First-principles data

PBEsol gives gold(II) sulfate in I-4, No. 82 a density of states within about 0.2 eV of the Fermi energy of 0.682 states/eV per atom.
PET-OMat-S (machine-learned potential) gives ZrHf₃CN₃ in Pm-3m, No. 221 (+0.8% (110) biaxial strain) (remark: without LO-TO splitting) a highest phonon wavenumber at q = 0 (without LO–TO splitting) of 559 cm⁻¹.
PBEsol gives In2SbBi in P-4m2 a modulus of rigidity (Hill average) of 17.03 GPa, a VRH Young's modulus of 44.61 GPa, an elastic tensor component C11 of 65.32 GPa, an elastic tensor component C12 of 20.29 GPa, an elastic tensor component C13 of 31.36 GPa and an elastic tensor component C33 of 54.60 GPa.
HSE06 predicts that Al₃Nb₅ in Cmmm, No. 65 has a heat of formation of -0.3 eV/atom.
PBEsol predicts that AlRhF6 in R-3 (+1.5% uniaxial strain along [1-100]) has a low-frequency dielectric constant of 5.
r2SCAN+D3(BJ) predicts that ZnLi₂Br₂Cl₂ in Cmm2, No. 35 has a me* of 0.40 m0.
Experiment gives CuPd (Pm-3m) a volume of 13.34 Å³/atom (diffraction). HSE06 gives CsCl-type CuPd a V/N of 14 A^3/atom.
r2SCAN predicts that BeZr in Cmcm has a density of states within about 0.2 eV of the Fermi energy of 1.262 states/eV per atom, an average band velocity magnitude at EF of 2.761 10⁵ m/s, a free-carrier plasma energy averaged over all directions of 4.615 eV and a directionally averaged resistivity–mean free path product of 7.536 10⁻¹⁶ Ω m².
r2SCAN-L predicts that Pb₂GeSSe₅ in P3m1, No. 156 has a density of states within about 0.2 eV of the Fermi energy of 0.520 states/eV per atom.
r2SCAN gives NiRu₂Sc₃ in Cmmm, No. 65 a V/N of 16 A^3/atom.
HSE06 predicts that Co₄NbTa₃Ge₄ in P-43m, No. 215 ([110] axis strained uniaxially by +1%) (remark: without LO-TO splitting) has a highest phonon wavenumber at q = 0 (without LO–TO splitting) of 323 cm⁻¹.
PET-OMat-S (machine-learned potential) predicts that InNi₃Mg₂ in R-3m, No. 166 has a bulk modulus B of 100 GPa.
LDA gives AgScGeS4 in I-4 (remark: doubtful: it relaxed to a cell whose proportions differ from the given one's by over 8%) a V/N of 23 A^3/atom.
LDA predicts that SnPd₅Si in P4/mmm, No. 123 has a V/N of 15 A^3/atom.
r2SCAN gives Ag₂CuSr₃As₃ in R32, No. 155 (under an applied pressure of 4 GPa) a lowest zone-center optical phonon frequency (negative if imaginary) of 70.96 cm⁻¹.
PBEsol+DMFT predicts that fcc palladium (-1.5% (111) biaxial strain) has a largest long-lived d-shell local moment in the paramagnetic state of 0.136 μB, a maximum instantaneous local moment of a d shell of 0.741 μB and a quasiparticle mass enhancement of 1.294.
DD-r2SCANH gives ZnCsSbBr₅Cl in P1, No. 1 a calculated energy gap of 4.9 eV.
LDA gives TlMgLiO₃ in Imm2, No. 44 a calculated lowest direct bandgap of 1.412 eV.
r2SCAN-L gives MoTi₂Nb in Fm-3m, No. 225 a density of states within about 0.2 eV of the Fermi energy of 1.930 states/eV per atom and an average band velocity magnitude at EF of 3.759 10⁵ m/s.
DD-PBE0 predicts that NaCs₂AsBr₆ in Fm-3m, No. 225 has a calculated energy gap of 4.1 eV.
optB88-vdW predicts that CoCuS₂ in P2₁/m, No. 11 has a heat of formation of -0.5 eV/atom.
HSE06 predicts that CaYIr3Rh in R3m has a V/N of 18 A^3/atom.
r2SCAN gives ScAcSO₆ in P312, No. 149 (remark: without LO-TO splitting) a highest phonon wavenumber at q = 0 (without LO–TO splitting) of 745 cm⁻¹.
SOGGA gives MgFr₂H₄ in I4/mmm, No. 139 (remark: without LO-TO splitting) a highest phonon wavenumber at q = 0 (without LO–TO splitting) of 1052 cm⁻¹.